Calculated properties

crystal	space group	system	measured	method	remark	volume [Å³/atom]
GaBSb2	P-4m2	-	-	DFT (PBEsol)	-	22.7
Si2GeO6	C222	+2.4% uniaxial strain parallel to [100]	-	rigid-ion Morse (force field)	-	15.0
4H-BaRuO3	-	+3% equibiaxial strain in (0001)	unstrained BaRuO3 (R-3m): volume = 13.78 Å³/atom (diffraction)	DFT (PBEsol)	-	13.9
SbGaS3	R3c	P = 0.5 GPa	-	DFT (LDA)	-	20.9
SnSi4Ge5	R3m	-1% equibiaxial strain in (10-10)	-	GFN1-xTB (tight binding)	-	23.7
Bi2Se3	Pnma	-2% equibiaxial strain in (100)	unstrained Bi2Se3 (Pnma): volume = 28.11 Å³/atom (diffraction)	PBE+D3(BJ)	-	26.9
TiMo4	R-3m	P = 4 GPa	-	DFT (PBEsol)	-	15.5
Pd2Co2GeSi	P-6m2	-	-	DFT (r2SCAN)	not the ground state; doubtful	13.2
CaTiMoO6	P312	-2% uniaxial strain parallel to [0001]	-	DFT (PBEsol)	-	12.3
wurtzite InN	P63mc	-1.5% biaxial strain in the (10-10) plane	unstrained InN (P63mc): volume = 15.39 Å³/atom (diffraction)	PET-OMat-S (machine-learned potential)	-	15.8
GdCo2SiC	Cmcm	-	-	PBE+U	-	13.3
Al5N3As2	I-4m2	-	-	PET-OMat-S (machine-learned potential)	-	14.7
PdPb2	I4/mcm	-3% uniaxial strain along [001]	unstrained PdPb2 (I4/mcm): volume = 22.95 Å³/atom (diffraction)	DFT (r2SCAN)	-	23.4
SiC3	Pmm2	-	-	GFN1-xTB (tight binding)	-	11.2
TaNb3C4	Cmmm	-	-	PET-OMat-S (machine-learned potential)	-	11.4
Zr2CN	P4/mmm	+1.5% equibiaxial strain in (100)	-	DFT (PBE)	-	13.0